Simulation summary

Compound	Symmetry	System	Theory	Remark	Heat of formation [eV/atom]	measured
rutile-type CaCl2	-	-	PET-OMAD-S (machine-learned potential)	-	-2.45	CaCl2 (hydrophilite, Pnnm): formation enthalpy = -795.8 kJ/mol (298.15 K)
FeGa	R-3m	-	r²SCAN+rVV10	-	-0.12	-
Ir3Co	I4/mmm	-	PET-OMat-S (machine-learned potential)	-	0.00	-
HfVS2Te2	P2/m	2D slab, number of layers: 1	rev-vdW-DF2	-	-0.80	-
InGeI3	Cmcm	-	DFT-PBEsol	-	-0.54	-
Hf4Zr2FeAs2	Amm2	-	DFT-PBEsol	-	-0.68	-
CuAg3Al3	R3	-	PET-MAD-S 1.6 (machine-learned potential)	-	-0.02	-
In4Ga2SbP5	C2/m	-	r²SCAN+D4+SOC	doubtful: it includes the strain energy of another functional's geometry	-0.04	-
Rh2Pt7	P-31m	-	DFT-r2SCAN	-	0.00	-
In3GaTeSe3	Pm	sheet, 1 layer	r²SCAN+rVV10	doubtful: it includes the strain energy of another functional's geometry	-0.54	-
Zr2ZnAl	Amm2	-	DFT-PBEsol	-	-0.35	-
La2CuAuIn6	Amm2	-	DFT-PBEsol	-	-0.46	-
Cs2TaBrCl3I2	Fmm2	-	r²SCAN+SOC	-	-1.66	-
SiGe2Sb3Te9	Cm	-	rev-vdW-DF2	-	-0.05	-
FeCo2Si2	Pmma	-	optB86b-vdW	doubtful: it includes the strain energy of another functional's geometry	-0.39	-
HfSe2	R-3m	2D slab, number of layers: 1	DFT (LDA)	-	-1.27	-
Bi2SbGaTe6	Pm	2D slab, number of layers: 1	r²SCAN+rVV10	-	-0.13	-
Ni3In	I4/mmm	-	DFT-r2SCAN	doubtful: it includes the strain energy of another functional's geometry	-0.03	Ni3In (P63/mmc): formation enthalpy = -46.93 kJ/mol (298.15 K, experimental value quoted from Schmid)
ordered In0.75Ga0.25Sb	Amm2	-	DFT (LDA)	-	-0.03	-
Cs2AlH4F	P4/mmm	-	RPA@r²SCAN	-	-0.94	-
Al5P4Sb	Imm2	-	MACE-MPA-0 (machine-learned potential)	-	-0.51	-
MoCoGe	Pnma	-	SCAN+rVV10	doubtful: it includes the strain energy of another functional's geometry	-0.16	-
TiTa2W2Mo4	C2/m	-	vdW-DF3-opt2	doubtful: it includes the strain energy of another functional's geometry	-0.14	-
ordered Sc2In0.5Al0.25Ga0.25	Imm2	-	MACE-MPA-0 (machine-learned potential)	-	-0.39	-